Calculated properties

With DFT-PBE, we obtain for ZrV2H4 (I41/a) (+3.6% biaxial strain in the (110) plane) a V/N of 8.7 A^3/atom.

With DFT-PBEsol, we obtain for RbMnPBr (Cc) (remark: not the ground state) a V/N of 27.7 A^3/atom.

In the lab, Hf (P63/mmc) shows a volume of 22.38 Å³/atom (diffraction). Calculations on hcp Hf with DFT-PBE yield a V/N of 22.4 A^3/atom.

With GFN1-xTB (tight binding), we obtain for W3MoS6Se2 (Imm2) (+2% biaxial strain in the (010) plane) a V/N of 18.2 A^3/atom.

With rigid-ion Morse (force field), we obtain for SnGeSi2O8 (#1) a V/N of 16.6 A^3/atom.

With DFT-PBE, we obtain for TiZrHf2Si4 (#6) (-1.6% biaxial strain in the (010) plane) a V/N of 16.5 A^3/atom.

With vdW-DF-cx, we obtain for SbNbCl8 (#12) (at 0.5 GPa) a V/N of 26.1 A^3/atom.

In the lab, Ta (P-421m) shows a volume of 18.41 Å³/atom (diffraction). Calculations on Ta (#225) with DFT-PBE yield a V/N of 18.8 A^3/atom.

In experiments on unstrained Al4C3 (R-3m), the volume is 11.42 Å³/atom (diffraction). With MACE-MPA-0+D3(BJ) (machine-learned potential), we obtain for rhombohedral Al4C3 (#166) (+3% biaxial strain in the (11-20) plane) a V/N of 11.8 A^3/atom.

Calculations on TiPt6Si2 (#174) with DFT-r2SCAN yield a V/N of 15.0 A^3/atom.

As measured, HfN (Fm-3m) has a volume of 11.53 Å³/atom (diffraction). With DFT-PBEsol, we obtain for HfN (P63/mmc) a V/N of 11.4 A^3/atom.

Calculations on GaScO3 (#194) with DFT-r2SCAN yield a V/N of 11.0 A^3/atom.

Calculations on příbramite (CuSbSe2) (+1.5% biaxial strain in the (001) plane) with MACE-MPA-0 (machine-learned potential) yield a V/N of 24.8 A^3/atom.

With RPBE, we obtain for SnZnTe2 (R-3m) (at 2 GPa) a V/N of 27.9 A^3/atom.

As measured, V (Im-3m) has a volume of 13.85 Å³/atom (300 K, diffraction). With PET-OMAD-S (machine-learned potential), we obtain for V (#229) a V/N of 12.9 A^3/atom.

Calculations on In2Cd3SiO8 (#8) with DFT-PBE yield a V/N of 13.8 A^3/atom.